Simulation summary

| crystal | symmetry | case | method | remark | result | measured |
|---|---|---|---|---|---|---|
| BaSmCuS3 | Cmcm | - | HSE | 4f moments left out | net magnetization 0.0 μB per atom | - |
| AlHS2 | P21 | - | LDA | - | attenuation length at a wavelength of 30.4 nm from time-dependent DFT 387.5 nm; attenuation length at a wavelength of 58.4 nm from time-dependent DFT 24.2 nm; TDDFT reflectance at 30.4 nm 0.17 %; TDDFT reflectance at 58.4 nm 6.2 %; α⁻¹(30.4 nm)/α⁻¹(58.4 nm) 16.0 | - |
| Li2Mg(CN2)2 | P-3m1 | - | HSE | - | theoretical E_g (direct) 5.37 eV; ρ_calc 2.05 g/cm^3; energy above the convex hull of competing phases 24 meV per atom | - |
| Sr6In4Pb | P4/mmm | - | a learned potential, harmonic, on a structure that the potential relaxed and DFT didn't | - | lowest zone-center optical phonon frequency (MLIP, imaginary shown as negative) 24 cm^-1; maximum phonon frequency at Γ from a machine-learned interatomic potential (no NAC) 135 cm^-1; lowest cell-doubling zone-boundary phonon frequency (MLIP, imaginary modes shown as negative) 14 cm^-1; imaginary soft-mode frequency from an ML potential (most negative value, 0 if none) 0 cm^-1; maximum phonon frequency (machine-learning potential) 137 cm^-1; average phonon frequency from a machine-learning interatomic potential 85 cm^-1 | - |
| CaNiGe | P4/nmm | - | r²SCAN | - | fraction of incident solar radiation absorbed by a flat surface 48 %; plasmonic FOM (−Re ε/Im ε) at 633 nm 0.00; reflectance at 633 nm 46 %; daylight transmittance at a film thickness of 10 nm 35 %; reflectance difference between polarizations at 633 nm 5 points; average interband ε_2 from 800 to 2500 nm 16.6 | - |
| YAgSi | P-6m2 | - | r²SCAN | - | formation enthalpy -0.6 eV atom⁻¹ | - |
| Li4SrP2 | R-3m | - | r²SCAN | - | low-frequency dielectric constant 15 | - |
| KTlSnTe5 | I4/mcm | - | r²SCAN+rVV10 | - | formation enthalpy -0.4 eV atom⁻¹ | - |
| Cs2PO3 | C2/m | - | r²SCAN, of the electrons alone, at long wavelengths | - | refractive index n 1.603; double refraction 0.038 | - |
| KMo2ReTe3 | P21/m | - | r²SCAN+rVV10 | - | theoretical band-gap energy 0.0 eV | - |
| HfMoP | I4/mmm | - | r²SCAN | - | average volume per atom 16 A^3/atom | - |
| Hf6RuBi2 | P-62m | - | r²SCAN | - | formation enthalpy -0.3 eV atom⁻¹ | - |
| GeMoAsTe2 | P-3m1 | - | r²SCAN | - | conduction-band effective mass 0.83 m_e | - |
| L12 LaPd3 | Pm-3m | - | r²SCAN | - | theoretical band-gap energy 0.0 eV | band gap = 0 eV (a metal, no gap) |
| tetragonal silicon disulfide | - | - | HSE | - | theoretical E_g (direct) 3.96 eV | - |
| Li2Pb2Te3 | R-3m | - | r²SCAN | - | theoretical band-gap energy 1.4 eV | - |
| K2WSe4 | Pnma | - | HSE | - | formation enthalpy -0.9 eV atom⁻¹ | - |
| 2D layered perovskite cesium antimony iodide | - | - | r²SCAN+rVV10, averaged at 300 K | - | mean hole effective mass m_h* 0.83 m_e | - |
| K2IrSe6 | R-3 | - | r²SCAN+rVV10, for the best-conducting or the mean polarisation | above a zero of ε1 at 0.35 eV that is too damped to count | lowest plasmon resonance energy (max-conductivity or avg. polarization) 16.33 eV | - |
| MgFeAlH6 | F-43m | - | r²SCAN | - | net magnetization 0.1 μB per atom | - |
| CsAuBr3 perovskite | I4/mmm | - | PBE0 | - | net magnetization 0.0 μB per atom | - |
| Pt2CdZn | Pmmm | - | r²SCAN | - | formation enthalpy -0.5 eV atom⁻¹ | - |
| Sc2O2ICl | Pmm2 | - | r²SCAN+D4 | - | minimum eigenvalue of the hole effective-mass tensor 0.21 m_e; energy separation between the highest and second-highest valence bands at the VBM k-point 1.87 eV; mean in-plane effective mass of holes m_h* 0.39 m_e | - |
| KCd(CO3)F | P-6 | - | r²SCAN | - | net magnetization 0.0 μB per atom | - |
| Zr3IrGa5 | P-62m | - | r²SCAN | - | ρ_calc 8.67 g/cm^3; cohesive energy of the solid 5.01 eV atom⁻¹; density of states at the Fermi level 0.327 per eV per atom | - |
| K2OsO2(OH)4 | I4/mmm | - | r²SCAN+rVV10 | - | formation enthalpy -1.1 eV atom⁻¹ | - |
| CsCl-type CaHg | - | wavelength: 633, thickness: 10 | PBEsol, for the best-conducting or the mean polarisation | above a zero of ε1 at 3.83 eV that is too damped to count | lowest plasmon resonance energy (max-conductivity or avg. polarization) 6.54 eV | - |
| Zn2Ga2Te5 | Imm2 | - | r²SCAN | - | average volume per atom 31 A^3/atom | - |
| Li4CdP2 | P-4m2 | - | r²SCAN+rVV10 | - | ρ_calc 3.11 g/cm^3; cohesive energy of the solid 2.66 eV atom⁻¹ | - |
| aluminum monoxycarbide | Pmc21 | - | r²SCAN | - | ρ_calc 3.07 g/cm^3; energy above the convex hull of competing phases 74 meV per atom; cohesive energy of the solid 5.84 eV atom⁻¹ | Al2CO (wurtzite, P63mc): density = 3.09 g/cm³ (X-ray density) |
| aluminium tantalate | I41md | temperature: 300 | Boltzmann equation in PET-MAD, on a structure that the potential relaxed and DFT didn't | - | mean lattice thermal conductivity κ_L at 300 K (BTE, machine learning potential) 10.47 W/(m·K); BTE-calculated κ_latt in the direction of easiest heat flow at 300 K (ML interatomic potential) 13.32 W/(m·K); LTC in the most thermally resistive direction at 300 K from the phonon Boltzmann equation with MLIP force constants 9.04 W/(m·K); MLIP-based Boltzmann-transport lattice thermal conductivity anisotropy (highest/lowest direction) at 300 K 1.47; average isotopically pure lattice thermal conductivity at 300 K (BTE, machine-learning potential) 10.47 W/(m·K); mean relative phonon linewidth at 300 K (BTE, machine-learning potential) 1.9 % | AlTaO4 (C2/m): thermal conductivity = 3.9 W/(m K) (polycrystal, 94.5% dense, 298 K, laser flash with DSC heat capacity) |
| Li2AgGe2 | I41/amd | - | r²SCAN | - | ρ_calc 5.22 g/cm^3; energy above the convex hull of competing phases 18 meV per atom; cohesive energy of the solid 3.00 eV atom⁻¹; density of states at the Fermi level 0.17 per eV per atom | - |